Within r2SCAN, AgZn2Ga (space group P4/mmm) is found to have a density of states within about 0.2 eV of the Fermi level of 0.265 states/eV per atom. Within r2SCAN, monoclinic In<sub>4</sub>HgTe<sub>3</sub> (space group P2/c) is found to have a density of states within about 0.4 eV of the Fermi level of 0.329 states/eV per atom. tetragonal BaNaSF (space group P4/nmm) was studied in HSE06, where its calculated band gap equals 4.34 eV. the rhombohedral CoNi<sub>2</sub>Cu (11-20) surface (space group R-3m) (d<sub>slab</sub> = 7.4 Å) was studied in r2SCAN, where its surface energy equals 2.34 J/m². Cd2OS (space group Pmmn) was studied in r2SCAN, where its formation energy equals -0.93 eV per atom. Rb2Be8As5P (space group P2/m) was studied in HLE17, where its hole mass (harmonic mean over directions) equals 0.378 m_e. Within HISS, tetragonal HfNi<sub>2</sub>Si<sub>2</sub> (space group I4/mmm) is found to have a density of states within about 0.4 eV of the Fermi level of 0.331 states/eV per atom. Within HSE06, HfZrIr4Zn2 (space group P4/mmm) (remark: doubtful) is found to have a density of states within about 0.4 eV of the Fermi level of 0.086 states/eV per atom. A thin film exposing the (010) face of TiCoAl<sub>4</sub> (thickness: approx. 10 Å, indexing: ordered cell, substitution: Ge for outermost Al) was studied in PBEsol, where its work function equals 4.40 eV. Within LDA, Ga<sub>Pt</sub> (next to 6 S) in trigonal ordered SnPtS<sub>2.5</sub>Se<sub>1.5</sub> (space group P3m1) (1 out of 6) (remark: doubtful: it includes the strain energy of another functional's geometry) is found to have a substitution energy of -0.39 eV. Within r2SCAN, Zn<sub>Pt</sub> (site 4 of 4) in tetragonal Pt<sub>9</sub>CuSn<sub>2</sub> (space group P4/mmm) (1 out of 18) is found to have a density of states within about 0.4 eV of the Fermi level of 0.574 states/eV per atom. Within HSE06, monoclinic TiTaO<sub>4</sub> (space group P2/c) (remark: doubtful) is found to have a calculated band gap of 1.59 eV. Within rVV10, Ti<sub>Bi</sub> (site 2 of 3) in monoclinic Bi<sub>3</sub>InSe<sub>6</sub> (space group Cm) (1 out of 9) is found to have a lattice constant a of 7.211 Å, a lattice constant b of 4.160 Å, a lattice constant c of 19.14 Å, a mean distance from the doped site to its 6 nearest neighbours of 2.696 Å and a change in volume per atom of -2.000 %. the trigonal Ba<sub>3</sub>Sr<sub>2</sub>In<sub>4</sub> (10-11) surface (space group P-3m1) (d<sub>slab</sub> = 4.6 Å) was studied in PBEsol, where its surface energy equals 0.52 J/m². Cd3AlGa2Bi3Te3 (space group Cm) was studied in HSE06, where its formation energy equals -0.30 eV per atom. CaLaPdAg (space group Pm) was studied in optB88-vdW, where its density of states within about 0.4 eV of the Fermi level equals 0.705 states/eV per atom. Within rVV10, the hexagonal ZrCoZn (10-10) surface (space group P-62m) (d<sub>slab</sub> = 5.9 Å) (remark: doubtful: it includes the strain energy of another functional's geometry) is found to have a surface energy of 2.11 J/m². Within rev-vdW-DF2, tetragonal TaTi<sub>2</sub>Mo<sub>5</sub> (space group P4<sub>2</sub>/mmc) is found to have a density of states within about 0.4 eV of the Fermi level of 1.019 states/eV per atom. Within HSE06, W<sub>Pt</sub>[0] (next to 9 Pt and 3 W) in rhombohedral WPt<sub>5</sub> (space group R32) (24-site supercell, μ_Pt at the Pt-rich limit) (remark: doubtful: it includes the strain energy of another functional's geometry) is found to have a formation energy of 1.67 eV. monoclinic Rh<sub>2</sub>CuAl<sub>8</sub> (space group C2/m) was studied in r2SCAN, where its formation energy equals -0.49 eV per atom. Within r2SCAN, hexagonal K<sub>6</sub>InTe<sub>4</sub>Cl (space group P6<sub>3</sub>mc) is found to have a lattice constant a of 11.38 Å and a lattice constant c of 8.079 Å. Experiment gives it a = 11.288, c = 8.013 Å (298 K, diffraction). rhombohedral BaNi<sub>2</sub>Ge (space group R-3m) was studied in HSE06 (remark: doubtful: it includes the strain energy of another functional's geometry), where its formation energy equals -0.39 eV per atom. Within r2SCAN, monoclinic Ra<sub>2</sub>BiSb<sub>3</sub>O<sub>12</sub> (space group C2) is found to have a density of 6.665 g/cm³, a mean distance to the nearest neighbour of 2.093 Å, a lattice constant a of 13.12 Å, a lattice constant b of 9.388 Å, a lattice constant c of 5.407 Å and a β of the conventional cell of 114.3 °. C<sub>O</sub> (site 3 of 3) in monoclinic In<sub>2</sub>Si<sub>2</sub>O<sub>7</sub> (space group C2/m) (1 out of 28) was studied in HLE16, where its net spin moment of the cell equals 2 μB and its largest spin moment on one atom equals 0.963 μB.